Calculated properties

Task: estimate the HSE06 result for LuLiSi2N4 in I-4.
Answer: calculated E_g 5.61 eV

Task: estimate the r2SCAN result for ScFe4LiO8 in R3m.
Answer: calculated E_g 0.63 eV

Q: What does HSE06 give for ZnB2S4 in I-4?
A: The calculated E_g is 3.70 eV.

Task: estimate the HSE06 result for CuFe2InTe4 in I-42m.
Answer: calculated E_g 1.63 eV

Q: What does HSE06 give for Pb2Ba6AsH in Fm-3m?
A: The calculated E_g is 0.00 eV.

Q: What does r2SCAN give for In2AgPSe2 in I-4m2?
A: The calculated E_g is 0.34 eV.

Q: What does HSE06 give for ReNaO4 in Cmcm?
A: The calculated E_g is 5.91 eV.

Task: estimate the GW (G0W0@r2SCAN) result for BaSi2S5 in P31m.
Answer: calculated E_g 4.15 eV

Task: estimate the r2SCAN+rVV10 result for Ti3Sn2O8 in R-3m.
Answer: calculated E_g 1.52 eV

Task: estimate the HSE06 result for NiVO3 in C2/m.
Answer: calculated E_g 3.58 eV

Task: estimate the DD-RSH-CAM result for α-AlLi3H6.
Answer: calculated E_g 6.03 eV

Q: What does r2SCAN give for AcOCl in P4/nmm?
A: The calculated E_g is 4.85 eV.

Task: estimate the HSE06 result for rutile MgF2 in P42/mnm.
Answer: calculated E_g 9.47 eV
Experimentally, it has a band gap of 12.0 eV.

Q: What does HSE06 give for BeMgC4 in P42/nnm?
A: The calculated E_g is 4.74 eV.

Q: What does HSE06 give for ScCuS2 in R-3m?
A: The calculated E_g is 2.28 eV.
Experiment gives ScCuS2 (P3m1) a band gap of 2.05 eV (powder, diffuse reflection spectroscopy).

Q: What does HSE06 give for NbSr5N5 in Pbcm?
A: The calculated E_g is 2.22 eV.

Task: estimate the HSE06+D3 result for HfTiS6 in Pm.
Answer: calculated E_g 1.45 eV

Q: What does HSE06 give for BaMnO2 in I-42d?
A: The calculated E_g is 2.98 eV.

Q: What does r2SCAN+U give for CrBaF4 in I4/mcm?
A: The calculated E_g is 3.19 eV.

Task: estimate the PBE result for Co5NaO8 in F-43m.
Answer: calculated E_g 0.00 eV

Task: estimate the HSE06 result for AuLi4NaO4 in C2/m.
Answer: calculated E_g 3.74 eV

Q: What does HSE06 give for RhCs3H4 in I4/mmm?
A: The calculated E_g is 1.79 eV.

Task: estimate the DD-r2SCANH with spin-orbit coupling result for NiSr2H4 in C2/c.
Answer: calculated E_g 2.16 eV

Q: What does r2SCAN give for Bi3Mn4SrTe2 in P-6m2?
A: The calculated E_g is 0.00 eV.